Simulation summary

PBEsol run on AlB2-type scandium diboride, uniaxial [1-100] strain of -1% finished: mean strain normal to the load axis = 0.127 %
PBEsol run on ordered Ba0.5Sr0.5ZrO3 in Amm2, #38, uniaxial [010] strain of -0.75% finished: strain energy Es = 0.628 meV/atom, applied uniaxial stress (σ > 0 for tension) = -1.691 GPa
MACE-MPA-0 (machine-learned potential) run on Co2PdMn in P21/m, #11 finished: V/N = 12.7 A^3/atom
r2SCAN run on Ti2IrPdSi4 in Pm, #6 finished: ΔHf = -0.52 eV/atom
mBJ run on HfZrGeTiO8 in I-4, #82 finished: directional harmonic mean hole mass ⟨1/mh*⟩⁻¹ = 2.422 m₀
LDA+U run on MgZn2O3 in Cmc21, +4.5% shear strain between [010] and [100] finished: theoretical band-gap energy = 2.15 eV; vs experiment: MgZn2O3 (alloy, P63mc): band gap = 3.99 eV (film, optical transmission)
PBE run on NaBiO2 in P4mm, #99, P = 2.5 GPa finished: theoretical band-gap energy = 1.05 eV
AM05 run on ZrNiSi2 in Pmn21, #31 finished: ΔHf = -0.77 eV/atom
r2SCAN run on Ir2FeSn in Fm-3m, #225 finished: net spin moment = 1.15 μ_B/atom
PBEsol run on ZrSiCSn in P3m1, #156 finished: density of states within about 0.2 eV of the Fermi energy = 0.403 states/eV per atom
GFN1-xTB (tight binding) run on 2H-tungsten(IV) selenide, (0001) plane strained biaxially by -0.5% finished: electron band mass = 0.53 m₀
PBEsol run on cubic germanium(II) telluride in Fm-3m, #225 finished: ΔHf = -0.10 eV/atom; vs experiment: GeTe (R3m): formation enthalpy = -7.8 kcal/mol (298 K)
PET-OMat-S (machine-learned potential) run on stannite CuZn2GaSe4 in I-42m finished: V/N = 23.1 A^3/atom
PET-MAD-S 1.6 (machine-learned potential) run on Au3CuIn4 in P2/m, #10 (remark: doubtful: it relaxed to a cell whose proportions differ from the given one's by over 8%) finished: lowest q = 0 optical phonon frequency ν_opt (minus sign if imaginary) = 35.75 cm-1
PET-OMAD-S+D3(BJ) (machine-learned potential) run on ordered Mg0.5Zn0.5SiN2 in P21, #4, uniaxial [100] strain of +0.8% finished: V/N = 10.3 A^3/atom
MACE-MPA-0 (machine-learned potential) run on TiMoAl4 in P2/c, #13 (remark: without LO-TO splitting) finished: highest-frequency Γ mode without LO–TO splitting = 310 cm-1
rVV10 run on Si5C4Ge in R3m (remark: doubtful: the cells may differ in a second way, such as a distortion that only some of them made, so their differences needn't come from the stated change) finished: density of states within about 0.2 eV of the Fermi energy = 0.184 states/eV per atom
PBE run on GaAl2N3 in Cm, #8 finished: directional harmonic mean hole mass ⟨1/mh*⟩⁻¹ = 0.628 m₀
PET-OMat-S (machine-learned potential) run on Pb6S5Se in C2/m, at 2 GPa finished: V/N = 26.6 A^3/atom
LDA run on CsCl-type TmCd in Pm-3m finished: net spin moment = 0.61 μ_B/atom
PBE run on CsRbPdHgI6 in P4/nmm finished: theoretical density = 4.791 g/cm³, avg. NN distance rNN = 2.992 angstrom, cell length a = 8.637 angstrom, unit-cell parameter c = 11.96 angstrom
LDA run on ordered MoSe0.25Te1.75 in Pm, #6 finished: density of states within about 0.4 eV of the Fermi energy = 0.367 states/eV per atom
PET-OMAD-S (machine-learned potential) run on Al2Ni in P-3m1, #164 (remark: without LO-TO splitting) finished: highest-frequency Γ mode without LO–TO splitting = 356 cm-1
PBEsol run on ordered In0.5Al0.5P0.75As0.25 in Amm2, #38 finished: theoretical Eg^dir = 1.219 eV
PBE run on cubic antiperovskite Mn3ZnC finished: theoretical density = 6.943 g/cm³, avg. NN distance rNN = 2.095 angstrom, cell length a = 3.869 angstrom, mean Zn-site bond distance (CN = 12) = 2.736 angstrom; vs experiment: a = 3.92 Å (perovskite)
PBEsol run on ScBi2GaO6 in R3, -0.5% uniaxial strain along [0001] finished: cell length a = 5.620 angstrom, unit-cell parameter c = 13.95 angstrom, theoretical density = 8.207 g/cm³, avg. NN distance rNN = 2.060 angstrom, shortest center-to-vertex distance in the Bi coordination polyhedron = 2.314 angstrom, first-shell Bi bond distance (max.) = 2.482 angstrom
PBE+D3(BJ) run on K4PbCSe in R3m (remark: doubtful) finished: directional harmonic mean hole mass ⟨1/mh*⟩⁻¹ = 3.982 m₀
PBEsol run on V2Si3C5 in P3m1, #156, in the W2Si3C5 lattice finished: net spin moment = 0.05 μ_B/atom
PBE run on Zr4CoSb in P4/mcc finished: V/N = 20.9 A^3/atom
PBE run on SnO2 in P6222 finished: electron band mass = 0.36 m₀; vs experiment: SnO2 (P42/mnm): electron mass = 0.3 m_e (density-of-states)
SevenNet-0 (machine-learned potential) run on Pb2WTeO8 in I-4, #82 finished: VRH shear modulus G = 18.39 GPa, VRH Young's modulus = 50.49 GPa, elastic tensor component C11 = 99.01 GPa, elastic tensor component C12 = 64.56 GPa, elastic tensor component C13 = 48.72 GPa, elastic tensor component C33 = 81.51 GPa
rev-vdW-DF2 run on Ge2In2Te5 in P-3m1, #164 finished: theoretical density = 6.345 g/cm³, avg. NN distance rNN = 2.936 angstrom, cell length a = 4.264 angstrom, unit-cell parameter c = 16.84 angstrom, mean In-site bond distance (CN = 6) = 3.041 angstrom